First-principles data

Compound, Symmetry, System, Method, Remark, Result, expt.
Ga7AlSb8, Pmm2, -1.6% biaxial strain in the (001) plane, HSE06@PBE, -, calculated Eg (direct) 0.903 eV, -
TaYLa₂O₇, Cmmm, -, SCAN, -, calculated bandgap 3.72 eV, -
K3Sb, P63/mmc, -, WC, -, calculated bandgap 0.42 eV, "band gap 1.1 eV (hexagonal, n-type photocathode)"
wurtzite InAs, P6₃mc, -, PBE+D3(BJ), -, cell volume per atom 28.4 Å³/atom, InAs (F-43m): volume 27.79 Å³/atom (diffraction)
Pd₂Lu₂Si, P4/mbm, -, r²SCAN, -, calculated bandgap 0.00 eV, -
SbGaAs₂, Cm, -, PBEsol, -, cell volume per atom 25.8 Å³/atom, -
Ta₂N, P-3m1, -, PBE, -, cell volume per atom 13.6 Å³/atom, -
SnCa₂Sb, Amm2, +1.6% (010) biaxial strain, LDA, -, "average DOS within approximately ±0.2 eV of the Fermi level 0.585 states/eV per atom; avg. Fermi velocity vF 4.866 10⁵ m/s; average in-plane normal stress (+ tensile, − compressive) 1.294 GPa", -
ordered Mg₀.₆Zn₀.₄O, R-3m, +1.5% axial strain in the [0001] direction, MACE-MPA-0+D3(BJ) (machine-learned potential), -, cell volume per atom 9.7 Å³/atom, -
Y3TaO7, C2221, -, PBE, -, calculated bandgap 3.60 eV, -
PbZrBa₂O₆, P4/mmm, -, PBE, doubtful, hole eff. mass (directional harmonic avg.) 1.463 m_0, -
Y₂Lu₄O₉, R3, using the La₄Y₂O₉ cell parameters, PBEsol, -, mean nearest-neighbour distance 2.222 Å; d_avg (Lu site to first-shell neighbours) 2.414 Å, -
VMnBa₂O₆, Pmm2, -, r²SCAN, doubtful: it includes the strain energy of another functional's geometry, formation energy -2.76 eV atom⁻¹, -
ordered Ge₀.₅Si₀.₅O₂, Cmmm, -, GW (G0W0 from PBE), -, calculated Eg (direct) 5.182 eV, -
ordered MgS₀.₂₅Se₀.₇₅, Pm, -2.4% axial strain in the [001] direction, HSE06@PBE, -, calculated bandgap 3.69 eV, -
Co₄NdB₄, P4₂/n, -, PBE, -, formation energy -0.47 eV atom⁻¹, -
ordered GeS₀.₂Te₀.₈, Cm, -1.2% (001) biaxial strain, GW (G0W0 from PBE), -, calculated Eg (direct) 0.854 eV, -
Ta3VO10, Pm, at 15 GPa, optB88-vdW+U, doubtful, conduction-band effective mass 1.57 m_0, -
Co₃SrO₄, Pm-3m, -, r2SCAN+rVV10, -, cell volume per atom 11.3 Å³/atom, -
Rb₂GeSe₃, C2/m, -, PBEsol, -, smallest first-neighbour distance of germanium 2.308 Å; distance from germanium to the furthest atom in its first coordination sphere 2.441 Å, -
Ni₂MnFe, P3m1, using the FePtNi₂ cell parameters, r²SCAN, -, magnetic moment 2.00 μ_B/atom, -
GeSc₂Se₂Te₂, Imm2, -3.6% axial strain in the [001] direction, B3LYP, -, calculated Eg (direct) 1.499 eV, -
NiPtFe₆, P4/mmm, "+2% equibiaxial strain in (001), other strain components zero", PBEsol, -, average DOS within approximately ±0.2 eV of the Fermi level 0.967 states/eV per atom; spin polarization around the Fermi energy -64.52 %; maximum local spin moment 2.747 μB, -
TeI, -, "2D form, isotropic in-plane strain of +0.75%", PBE+D3, -, hole eff. mass (directional harmonic avg.) 1.117 m_0, -
ScN, P6₃/mmc, -0.75% (0001) biaxial strain, LDA, -, "total energy per atom referenced to zero strain 1.781 meV atom⁻¹; average in-plane normal stress (+ tensile, − compressive) -3.031 GPa", -
SiC, P6₃/mmc, -, r²SCAN, doubtful: it includes the strain energy of another functional's geometry, formation energy 0.50 eV atom⁻¹, SiC (phase not stated): formation enthalpy -65.3 kJ/mol (298 K)
Pt₃Fe₃TaSc, P-4m2, -, PET-OMat-S (machine-learned potential), -, lowest ω_opt(Γ) (< 0 if imaginary) 81.67 cm⁻¹, -
Si₃P₄, I-43d, -, AM05, -, calculated bandgap 0.00 eV, -
cubic Y₂O₃, -, -, PBEsol, doubtful, hole eff. mass (directional harmonic avg.) 4.469 m_0, -
H4NiO2Cl2, C2/m, -, PBE, doubtful, unit-cell parameter a 7.640 Å; unit-cell edge length b 8.591 Å, -
WNb, Pm-3m, -, r²SCAN, -, cell volume per atom 16.8 Å³/atom, -
Sn₂In₃Ag₃, Pmm2, -, PBE, -, cell volume per atom 24.0 Å³/atom, -